First-principles data

Calculations on VAg₂I₃O₁₁ (Pbca, No. 61) with RPBE (remark: it relaxed far from the starting structure) yield a formation energy of -0.54 eV/atom.
Calculations on Ni₃TeO₆ (R3, No. 146) with optB88-vdW yield a magnetic moment of 0.20 μB/atom.
Calculations on antifluorite Mg₂Ge (Fm-3m, No. 225) with HSE06 yield a bulk modulus of 54 GPa. Measurements on Mg2Ge (Fm-3m) find a bulk modulus of 54.6 GPa (Voigt average from measured stiffnesses).
Calculations on CrCs₂O₄ (Pnma, No. 62) with GGA-PBEsol yield a volume of 20.7 Å³/atom. In experiments on it, the volume is 20.71 Å³/atom (diffraction).
With PET-OMat (a learned potential that was trained on PBE), at its own relaxed structure and not DFT's, we obtain for beta-FeB (Pnma, No. 62) a formation energy of -0.37 eV/atom. Measurements on FeB (Pnma) find a formation enthalpy of -71.1 kJ/mol (298 K).
With MS2, we obtain for almandine (Al₂Fe₃Si₃O₁₂) a spin moment of Fe of 3.48 μB.
With revTPSS, we obtain for Al₂₀Ti₂La (Fd-3m, No. 227) a formation energy of -0.25 eV/atom.
Calculations on trirutile CoSb₂O₆ with LAK yield a spin moment of Co of 2.62 μB. Measurements on it find an ordered moment of 3.3 μB (for Co, give or take 0.2, extrapolated to 0 K, by neutron diffraction).